Zr₂FeIn, (110)-oriented slab, thickness: approx. 9 Å, indexing: ordered cell, substitution: Ga for outermost In by BEEF-vdW → work function φ 4.1 eV
Mg₁₄InBi [P4/mmm], neutral indium on the magnesium site (site 3 of 5), supercell size: 32 atoms by r2SCAN meta-GGA → near-Fermi-level density of states (DOS, window half-width ≈ 0.4 eV) 0.390 states/eV per atom
Y₂ScAlO₆ [P2₁/c], (010) surface, film 5.5 angstroms in thickness by GGA-PBEsol → E_surf 1.4 J m-2
CaRuB [P4/nmm], (100) surface, film 9.9 angstroms in thickness by PET-OMat-S (machine-learned potential) → E_surf 1.2 J m-2
TlGaSe₂ [I4/mcm] by PBEsol+D3 → volume per atom 25 A^3/atom [experiment: volume = 26.01 Å³/atom (diffraction)]
V4Ni2Pd [Cmmm] by RPA@r2SCAN → E_mix (ref. V₄Ni₃ and V₄Pd₃, both P6/mmm) -6.843 meV atom⁻¹
TaZn₇ [Fm3̄m], neutral interstitial oxygen, supercell size: 32 atoms by HSE03 → near-Fermi-level density of states (DOS, window half-width ≈ 0.4 eV) 0.288 states/eV per atom
K₂SrCd₂O₄ [C2/m], (010) surface, film 3.7 angstroms in thickness by DFT-LDA → ionization potential (IP) 3.6 eV
PdAu₂Sn₄ [C2/m] by vdW-DF3-opt2 → near-Fermi-level density of states (DOS, window half-width ≈ 0.2 eV) 0.347 states/eV per atom
Mg₃PdAu [Cmcm] by HSE06 hybrid DFT (remark: doubtful: it includes the strain energy of another functional's geometry) → ΔEf -0.6 eV per atom
Sn₂GeS₂Se₄ [C2/m] by rVV10 → lowest zone-center optical phonon frequency (negative if imaginary) 40.94 cm^-1
La₈AsTe₄S₃ [R3̄m], neutral interstitial arsenic, supercell size: 32 atoms by HSE06 hybrid DFT → near-Fermi-level density of states (DOS, window half-width ≈ 0.4 eV) 0.334 states/eV per atom
ScAuAg [I4mm] by r2SCAN meta-GGA → volume per atom 18 A^3/atom
InAl3P2SbAs [Cm] by PET-MAD-S 1.6 (machine-learned potential) → VRH shear modulus G 34.37 GPa, isotropic Young's modulus in the Voigt–Reuss–Hill (VRH) scheme 87.57 GPa, largest normal-mode wavenumber at the simulation cell's Brillouin-zone center 414.1 cm^-1, E_mix (ref. InAl₃P₂As₂ and InAl₃P₂Sb₂, both Cm) 0.340 meV atom⁻¹, VRH Poisson's ratio 0.274, empirically estimated Vickers hardness 5.190 GPa
PbCdSe₂ [C2/m] by r2SCAN meta-GGA → cell length a 7.253 Å, lattice parameter b 4.188 Å, unit cell dimension c 27.55 Å
Ti₃Ir₂Ge₃ [P6̄2m], (101̄0) surface, film 18.3 angstroms in thickness by GGA-PBEsol → work function φ 4.6 eV